DFT results

When ruthenium silicide (Ru$_{11}$Si$_5$) (Pm$\bar{3}$m) is calculated with hybrid DFT (HSE06), the formation energy is -0.35 eV/atom.
We ran DFT (r2SCAN) on spinel Fe$_2$GeO$_4$ (-3% biaxial strain parallel to (111)) and found that its volume is 10.3 Å³/atom. When unstrained Fe2GeO4 (Fd-3m) is measured, the volume is 10.63 Å³/atom (diffraction).
When intermetallic NiAg$_3$Cu$_4$ (Pmm2) is calculated with PET-OMat-S (machine-learned potential) (remark: without LO-TO splitting), the highest zone-center phonon frequency is 216 cm-1.
When calcium cobalt gold silicide (CaCoAuSi$_2$) (I$\bar{4}$m2) is calculated with DFT (r2SCAN), the transverse speed of sound in a polycrystal is 3.063 km/s and the elastic Debye temperature is 394.2 K.